Calculated properties

ordered In0.25Ga0.75Te (No. 156); PET-OMAD-S+D3(BJ) (machine-learned potential) (remark: without LO-TO splitting); highest-frequency Γ mode without LO–TO splitting 283 cm-1
altaite (lead(II) telluride), biaxial ε_∥ = +1%, (001) plane; PBEsol (remark: without LO-TO splitting); highest-frequency Γ mode without LO–TO splitting 46 cm-1 [experimental value: unstrained PbTe (Fm-3m): highest zone-centre phonon = 31.69 cm⁻¹ (300 K, zone-centre TO phonon)]
tin(IV) selenide, freestanding sheet; SevenNet-0 (machine-learned potential) (remark: without LO-TO splitting); highest-frequency Γ mode without LO–TO splitting 189 cm-1
aluminum nitride (No. 225), biaxial ε_∥ = +0.8%, (111) plane; MEAM (force field) (remark: without LO-TO splitting); highest-frequency Γ mode without LO–TO splitting 431 cm-1 [experimental value: AlN (F-43m): highest zone-centre phonon = 646 cm⁻¹ (film, infrared spectroscopic ellipsometry)]
LuTlSe2 (No. 166); PBEsol (remark: without LO-TO splitting); highest-frequency Γ mode without LO–TO splitting 165 cm-1
Ti3Mo3Co7 (No. 160); MACE-MPA-0 (machine-learned potential) (remark: without LO-TO splitting); highest-frequency Γ mode without LO–TO splitting 291 cm-1
RuRhCo2 (No. 156); SevenNet-l3i5 (machine-learned potential) (remark: without LO-TO splitting); highest-frequency Γ mode without LO–TO splitting 293 cm-1
AlAgTe2 (No. 113); PET-OMat-S (machine-learned potential) (remark: without LO-TO splitting); highest-frequency Γ mode without LO–TO splitting 279 cm-1
hafnium germanate (No. 30); PBE (remark: without LO-TO splitting); highest-frequency Γ mode without LO–TO splitting 753 cm-1
La2TiAl3O9 (No. 65); MACE-MPA-0 (machine-learned potential) (remark: without LO-TO splitting); highest-frequency Γ mode without LO–TO splitting 783 cm-1
Sc2InGaO6 (R3); SevenNet-l3i5 (machine-learned potential) (remark: without LO-TO splitting); highest-frequency Γ mode without LO–TO splitting 612 cm-1
titanium aluminide (No. 187), biaxial ε_∥ = -1%, (0001) plane; PBE (remark: without LO-TO splitting); highest-frequency Γ mode without LO–TO splitting 336 cm-1
CdSnAsBi (No. 160); PET-OMAD-S (machine-learned potential) (remark: without LO-TO splitting); highest-frequency Γ mode without LO–TO splitting 211 cm-1
CdMn2ZnSe4 (Pm); MACE-MPA-0 (machine-learned potential) (remark: not the ground state; without LO-TO splitting); highest-frequency Γ mode without LO–TO splitting 196 cm-1
InAl2Bi3 (No. 156); PBEsol (remark: without LO-TO splitting); highest-frequency Γ mode without LO–TO splitting 281 cm-1
alpha-tin monoselenide (No. 62), [001]–[100] shear strain: +3.6%; rVV10 (remark: without LO-TO splitting); highest-frequency Γ mode without LO–TO splitting 173 cm-1
CsNC (Amm2); MACE-MPA-0 (machine-learned potential) (remark: without LO-TO splitting); highest-frequency Γ mode without LO–TO splitting 2128 cm-1
Eu2AgCuSb2 (No. 187); MACE-MPA-0 (machine-learned potential) (remark: without LO-TO splitting); highest-frequency Γ mode without LO–TO splitting 175 cm-1
CaGe2SiS5 (Cm); MACE-MPA-0 (machine-learned potential) (remark: without LO-TO splitting); highest-frequency Γ mode without LO–TO splitting 354 cm-1
Ti2RuNiSi2 (R-3m); PET-OMat-S (machine-learned potential) (remark: without LO-TO splitting); highest-frequency Γ mode without LO–TO splitting 315 cm-1
Y2GeSiO7 (No. 8); SevenNet-l3i5 (machine-learned potential) (remark: without LO-TO splitting); highest-frequency Γ mode without LO–TO splitting 981 cm-1
Ba2SbVO6 (No. 38); PBE (remark: without LO-TO splitting); highest-frequency Γ mode without LO–TO splitting 823 cm-1
SiTiN (No. 31); PET-OMat-S (machine-learned potential) (remark: without LO-TO splitting); highest-frequency Γ mode without LO–TO splitting 551 cm-1
ordered Hf0.25Ti0.75 (No. 123), [110]–[001] shear strain: +2.25%; PBE (remark: without LO-TO splitting); highest-frequency Γ mode without LO–TO splitting 218 cm-1